{"formula": "ordered In0.5Ga0.5AlO3", "sg": "R3m, No. 160", "case": "Mg-for-Ga substitution, 1 out of 4", "xc": "optPBE-vdW", "calculated widest band gap in the vicinity of the Fermi level [eV]": 2.608, "calculated electronic gap between occupied and empty levels [eV]": 0.000}
{"formula": "Nb3V8Al", "sg": "P3m1, No. 156", "case": "neutral Al-on-Nb antisite defect (next to 1 Al, 3 Nb and 12 V), 36-atom supercell", "xc": "r2SCAN+SOC", "electronic density of states near the Fermi level (within about 0.4 eV) [states/eV per atom]": 1.134}
{"formula": "simple hexagonal graphite (carbon)", "xc": "r2SCAN+rVV10", "lattice parameter a [Å]": 2.457, "c-axis length [Å]": 3.540}
{"formula": "CdHg2S3(100) surface", "sg": "I-4m2, No. 119", "case": "film thickness 6.2 Å", "xc": "PBEsol", "VBM depth below vacuum [eV]": 5.59}
{"formula": "VW2Cr3", "sg": "P4/mmm", "case": "(101) surface, 11.2 Å film", "xc": "PBEsol", "electronic density of states near the Fermi level (within about 0.2 eV) [states/eV per atom]": 0.805}
{"formula": "BNbO4", "sg": "F-43m", "case": "(110) surface, 13.4 Å film", "xc": "vdW-DF2", "remark": "doubtful: it includes the strain energy of another functional's geometry", "surface formation energy [J/m²]": 1.69}
{"formula": "CoHfF6", "sg": "Fm-3m, No. 225", "case": "Cr-for-Co substitution, 1 out of 4", "xc": "r2SCAN", "lattice parameter a [Å]": 8.046, "relative change in volume per atom [%]": 0.694}
{"formula": "wurtzite zinc(II) sulfide", "sg": "P63mc, No. 186", "case": "Zr-for-Zn substitution, 1 out of 18", "xc": "PBEsol", "remark": "doubtful: the moment doesn't fit the electron count, so bands are partly filled on this k-mesh", "total magnetization of the cell [Bohr magnetons]": 1.75, "maximum local spin moment [Bohr magnetons]": 0.809}
{"formula": "ordered GeS0.375Se0.5Te0.125", "sg": "Cm, No. 8", "case": "P-for-Se substitution (site 2 of 4), 1 out of 12", "xc": "PBEsol", "lattice parameter a [Å]": 6.704, "unit-cell edge length b [Å]": 3.869, "c-axis length [Å]": 26.05, "doped-site bond distance d_avg, averaged over the 6 nearest neighbours [Å]": 2.616, "relative change in volume per atom [%]": -1.590}
{"formula": "ordered Ba0.5Sr0.5Te", "sg": "R3m, No. 160", "xc": "HISS", "calculated direct band gap [eV]": 3.259}
{"formula": "La2Rh3CuGa4", "sg": "P-4m2", "case": "Pt substituting for Rh (4-fold site), 16.7% Pt", "xc": "HSE06", "electronic density of states near the Fermi level (within about 0.4 eV) [states/eV per atom]": 0.581}
{"formula": "PbO", "sg": "P63mc", "case": "sheet, 1 layer", "xc": "HISS", "calculated direct band gap [eV]": 3.803, "harmonic mean of the directional hole effective masses [mₑ]": 1.459, "experiment": "bulk PbO (P4/nmm): smallest direct gap 2.84 eV (300 K, optical absorption)"}